Calculated properties

1. TaNbMoP3 (R3): SevenNet-0 (machine-learned potential) shear modulus (VRH average) 72.34 GPa, Young's modulus (Voigt–Reuss–Hill average) 192.2 GPa, C11 234.3 GPa, C12 117.7 GPa, C13 172.9 GPa, C33 375.2 GPa
2. lanthanum scandate (C2/m, #12): DFT (PBE) average volume per atom 14 Å3/atom; vs observed: LaScO3 (Pnma): volume = 13.31 Å³/atom (diffraction)
3. Cs2HgSe2 (Pbam): HSE06@PBE calculated direct gap Eg,dir 2.841 eV; vs observed: optical gap = 3.0 eV (at an unstated temperature, by diffuse reflectance, on a powder)
4. Al2GaN4Sc (P4mm, #99), -3% [100] uniaxial strain, lateral dimensions fixed: PET-OMat-S (machine-learned potential) energy difference ΔE with respect to the unstrained lattice 13.25 meV atom⁻¹, uniaxial stress σ (positive in tension) -15.03 GPa
5. AgCuIn2 (Pmmm, #47): DFT (PBEsol) lowest ω_opt(Γ) (< 0 if imaginary) 63.38 cm^-1
6. rock-salt niobium carbide: WC density of states within about 0.2 eV of the Fermi energy 0.362 states/eV per atom, avg. Fermi velocity vF 8.154 10⁵ m/s
7. lithium oxide (Pn-3m, #224): SevenNet-0 (machine-learned potential) average volume per atom 13 Å3/atom; vs observed: Li2O (Fm-3m): volume = 8.19 Å³/atom (diffraction)
8. CaO4Zn3 (R3m, #160), uniaxial [11-20] strain of -3.6%: DFT (PBEsol) directionally averaged hole effective mass (harmonic mean) 1.081 m_e, energy difference ΔE with respect to the unstrained lattice 4.166 meV atom⁻¹, uniaxial stress σ (positive in tension) -2.840 GPa
9. NbO8Ti2V (Pmmm, #47): SevenNet-0 (machine-learned potential) average volume per atom 11 Å3/atom
10. Be2Zn3SeTe4 (Imm2): PET-MAD-S 1.6 (machine-learned potential) E_f -0.6 eV/atom
11. AlAsCa2Cd2 (P-6, #174), biaxially strained by -1% in the (0001) plane: PET-OMat-S (machine-learned potential) average volume per atom 24 Å3/atom
12. AsNb4P3 (C2, #5): PET-OMAD-S (machine-learned potential) average volume per atom 16 Å3/atom
13. Bi3SbSeSTe4, sheet: DFT-LDA (remark: doubtful) electron affinity 4.7 eV
14. Cd2SSe (P-4m2): DFT (PBEsol) shear modulus (VRH average) 14.55 GPa, Young's modulus (Voigt–Reuss–Hill average) 40.48 GPa, C11 87.81 GPa, C12 41.23 GPa, C13 57.06 GPa
15. 2H-tungsten disulfide (P6_3/mmc, #194), -2.25% [11-20] uniaxial strain, lateral dimensions fixed: rVV10 lowest ω_opt(Γ) (< 0 if imaginary) 26.07 cm^-1
16. ZnS (P63mc), -2% biaxial strain in the (0001) plane: DFT (PBEsol) average volume per atom 19 Å3/atom; vs observed: unstrained ZnS (16-layer polytype, P63mc): volume = 19.78 Å³/atom (diffraction)
17. Fe2Ni (Fd-3m, #227): r2SCAN meta-GGA total magnetic moment per atom 2.0 Bohr magnetons per atom
18. Ru3Si3VZr2 (Amm2, #38): TPSS total magnetic moment per atom 0.2 Bohr magnetons per atom
19. AlInO4Zn (Imma, #74), shear strain of +1.12% between the [100] and [001] directions: r2SCAN meta-GGA energy difference ΔE with respect to the unstrained lattice 0.458 meV atom⁻¹, shear stress τ 1.188 GPa
20. Cd2HfO4 (Pbam): r2SCAN meta-GGA calculated direct gap Eg,dir 2.025 eV
21. NbTiO4 (P4/mmm), +1.6% uniaxial strain along [001]: DFT (PBEsol) mean transverse strain ε_trans -0.285 %
22. sulfur (P3_121, #152): B3PW91 calculated band gap Eg 2.7 eV; vs observed: S (Fddd): band gap = 2.5 eV
23. Pb (Fm-3m), at 2 GPa: MEAM (force field) average volume per atom 29 Å3/atom; vs observed: Pb (Fm-3m) at ambient pressure: volume = 30.33 Å³/atom (diffraction)
24. NTe3Y3 (P-62m, #189): DFT (PBE) calculated band gap Eg 0.1 eV
25. C2MoNbTa2 (P3m1, #156): PET-OMAD-S (machine-learned potential) lowest ω_opt(Γ) (< 0 if imaginary) 50.22 cm^-1
26. orthorhombic barium titanate, biaxially strained by -1.2% in the (001) plane: PET-MAD-S 1.6 (machine-learned potential) average volume per atom 13 Å3/atom; vs observed: unstrained BaTiO3 (Amm2): volume = 12.87 Å³/atom (diffraction)
27. 2H-NbS2 (P63/mmc), at 2 GPa: PBE+D3(BJ) calculated band gap Eg 0.0 eV; vs observed: NbS2 (P63/mmc) at ambient pressure: band gap = 0 eV (a metal, no gap)
28. RhPtO4 (Pmmm), +2.4% biaxial strain in the (001) plane: DFT (PBE) average volume per atom 11 Å3/atom
29. C2GeSi4Sn (Pm, #6), biaxially strained by +1.5% in the (100) plane: optB88-vdW average volume per atom 18 Å3/atom
30. ReSTe (F-43m): PET-MAD-S 1.6 (machine-learned potential) average volume per atom 21 Å3/atom; vs observed: volume = 21.19 Å³/atom (diffraction)
31. Ga2SeTe (P3m1, #156), biaxially strained by -1.6% in the (0001) plane: r2SCAN+D3(BJ) average volume per atom 27 Å3/atom
32. aluminum antimonide: DFT (PBE) calculated direct gap Eg,dir 1.305 eV; vs observed: smallest direct gap = 2.3 eV (zincblende, 0 K, at zone centre)